Computed values

Ta2SrBa3O9 [P-3m1, #164] was studied in SevenNet-l3i5 (machine-learned potential), where its volume per atom equals 16.1 Å³ per atom. As measured, Ta2SrBa3O9 (P63/mmc) has a volume of 16.34 Å³/atom (diffraction).

A neutral vacancy on the Cr sublattice (V(Cr)) in Cr4WTa [F-43m, #216] (24 atoms per supercell) was studied in DFT-PBEsol, where its DOS within ~0.4 eV of EF equals 1.084 states/eV per atom.

Ni2CoB [Cmcm, #63] was studied in DFT-PBEsol (remark: without LO-TO splitting), where its highest Γ-point phonon frequency equals 616 cm^-1.

A neutral Se-on-Te antisite (Se(Te)) (site 7 of 7) in TiZr3SeTe7 [P3m1, #156] (vs. pure elements, 36 atoms/cell) was studied in r²SCAN+D3(BJ), where its E_form equals -0.45 eV.